Calculated properties

optB86b-vdW gives δ2-molybdenum mononitride (pressure: 10 GPa) a density of states within about 0.2 eV of the Fermi level of 0.463 states/eV per atom and a mean Fermi velocity of 7.001 10⁵ m/s.
GFN1-xTB (tight binding) predicts that wurtzite GaN [P63mc] has a shear modulus (Hill average) of 52.91 GPa, a Young's modulus (Hill average) of 134.4 GPa, an elastic constant C11 of 175.6 GPa, an elastic constant C12 of 64.40 GPa, an elastic constant C13 of 49.35 GPa and an elastic constant C33 of 201.1 GPa. In the lab, GaN (P63mc) shows a shear modulus of 118 GPa, a Young's modulus of 308 GPa (single crystal), a C11 of 390 GPa (298 K), a C12 of 145 GPa (single crystal, 300 K), a C13 of 106 GPa (single crystal, 300 K) and a C33 of 398 GPa (wurtzite, single crystal, bulk).
MACE-MPA-0 (machine-learned potential) gives Zn2In2O5 [P63/mmc] (remark: without LO-TO splitting) a highest zone-center phonon frequency of 642 cm⁻¹.
PET-OMAD-S (machine-learned potential) gives triclinic Mg$_2$Cd$_2$ZnHgTe$_6$ [P1, #1] a bulk modulus of 39 GPa.
PET-MAD-S 1.6+D3(BJ) (machine-learned potential) gives ferroelectric lithium metaniobate [R3c, #161] (+2.4% axial strain in the [0001] direction) a volume of 10 Å³ per atom. In experiments on unstrained LiNbO3 (R3c), the volume is 10.62 Å³/atom (diffraction).
rev-vdW-DF2 predicts that trigonal Ta$_3$Nb$_3$C$_2$S$_4$ [P$\bar{3}$m1, #164] (remark: doubtful: it includes the strain energy of another functional's geometry) has a formation energy of -0.7 eV per atom.
DFT-PBE gives tetragonal hafnium zirconium oxide HfZr$_3$O$_8$ [P$\bar{4}$m2, #115] (-2% axial strain in the [001] direction) a volume of 11 Å³ per atom.
DFT-PBEsol predicts that LiCo3O6 [C2/m] (+1% biaxial strain in the (001) plane) has a lattice constant a of 4.865 Å, a lattice constant b of 8.397 Å, a lattice constant c of 5.072 Å, a density of 4.738 g/cm³, a mean distance to the nearest neighbour of 1.893 Å and a shortest distance from Li to its first shell of neighbours of 2.145 Å.
DFT (LDA) gives monoclinic magnesium zinc oxide MgZn$_2$O$_3$ [Cm, #8] ((001) plane strained biaxially by -0.75%) an energy relative to the unstrained cell of 0.911 meV/atom and a mean in-plane stress, positive in tension of -1.352 GPa.
DFT-PBEsol gives an isolated sheet of niobium molybdenum selenide NbMoSe$_4$ a density of states within about 0.2 eV of the Fermi level of 0.665 states/eV per atom.
DFT-PBEsol predicts that ZrTiSi4 [C2/m] (+1.6% biaxial strain in the (100) plane, other dimensions held) has a density of states within about 0.4 eV of the Fermi level of 0.289 states/eV per atom, an energy relative to the unstrained cell of 8.851 meV/atom and a mean in-plane stress, positive in tension of 5.659 GPa.
DFT-PBEsol gives ε-Cu3Sn [Pmmn] (-3% uniaxial strain along [001]) a lattice constant a of 4.310 Å, a lattice constant b of 5.516 Å, a lattice constant c of 4.639 Å, a density of 9.314 g/cm³, a mean distance to the nearest neighbour of 2.597 Å and a shortest distance from Sn to its first shell of neighbours of 2.682 Å. Experiment gives Cu3Sn (Pmmn) a = 4.32, b = 5.49, c = 4.74 Å (diffraction, on the paper's own axes). Experiment gives unstrained Cu3Sn (orthorhombic Cu3Ti type, Pmmn) a density of 8.9 g/cm³.
DFT (LDA) gives trigonal lead bismuth selenide Pb$_2$Bi$_2$Se$_5$ [P$\bar{3}$m1, #164] a lowest optical phonon at the zone centre (negative if imaginary) of 31.89 cm⁻¹.
DFT-PBE gives tetragonal strontium ruthenium niobium oxide Sr$_2$RuNbO$_6$ [P4/mcc, #124] (remark: doubtful: it includes the strain energy of another functional's geometry) an energy relative to the I4/m order of 15.71 meV/atom.
DFT-PBE gives tetragonal tellurium(IV) oxide (TeO$_2$) [P4$_3$2$_1$2, #96] ((001) plane strained biaxially by -0.8%) (remark: without LO-TO splitting) a highest zone-center phonon frequency of 728 cm⁻¹. Experiment gives TeO2 (P41212) a highest zone-centre phonon of 786 cm⁻¹ (at 85 K, by Raman scattering, on a single crystal).
DFT-PBE predicts that cubic nickel disilicide (NiSi$_2$) [Fm$\bar{3}$m, #225] (-2.4% axial strain in the [001] direction) has a density of states within about 0.2 eV of the Fermi level of 0.301 states/eV per atom, a mean Fermi velocity of 6.773 10⁵ m/s, an energy relative to the unstrained cell of 2.035 meV/atom and a uniaxial stress, positive in tension of -1.827 GPa.
DFT-r2SCAN predicts that rhombohedral cobaltous oxide (CoO) [R3m, #160] has a largest spin moment on one atom of 2.333 μB. Measurements on CoO (NaCl type, Fm-3m) find an ordered moment of 3.8 μB (for Co, extrapolated to 0 K).
PBE+D3(BJ) predicts that monoclinic InB$_5$N$_3$Sb$_3$ [C2, #5] has a formation energy of 0.2 eV per atom.
DFT-r2SCAN predicts that monoclinic scandium indium aluminum nitride Sc$_5$InAlN$_7$ [Cm, #8] (-2.4% equibiaxial strain in (001), other strain components zero) has a calculated smallest direct gap of 1.376 eV.
DFT-PBEsol gives tetragonal Y$_3$Si$_6$N$_{11}$ [P4bm, #100] ((001) plane strained biaxially by +3%) a volume of 12 Å³ per atom.
DFT-PBE predicts that hexagonal In$_6$CS [P$\bar{6}$m2, #187] has a volume of 28 Å³ per atom.
DFT-PBEsol gives orthorhombic potassium tantalum oxide KTa$_3$O$_8$ [Pmmn, #59] a formation energy of -2.8 eV per atom.
HSE03 gives MgZnSi4O10 [Amm2] (on the lattice of MgZnGe4O10) a calculated smallest direct gap of 4.370 eV.
rev-vdW-DF2 predicts that Al2B3N4As [Cm] (at 4.5 GPa) has a volume of 11 Å³ per atom.